Task: estimate the GW (G0W0 from PBE) result for hexagonal BN (uniaxial [11-20] strain of +1.6%, laterally clamped).
Answer: computed E_g (direct) 5.021 eV
Experiment gives BN (hexagonal layered, P63/mmc) a smallest direct gap of 6.36 eV (film, 300 K, photocurrent excitation spectroscopy).

Q: What does LDA give for YAlO3 (space group R-3c)?
A: The computed E_g (direct) is 5.113 eV.

Task: estimate the HSE06@PBE result for cubic K2SnCl6 (space group Fm-3m).
Answer: computed E_g (direct) 3.732 eV

Task: estimate the HSE06@PBE result for monoclinic WO3 (space group P21/c).
Answer: computed E_g (direct) 2.956 eV
Experimentally, it has a smallest direct gap of 3.5 eV (direct optical gap, photoelectrochemical).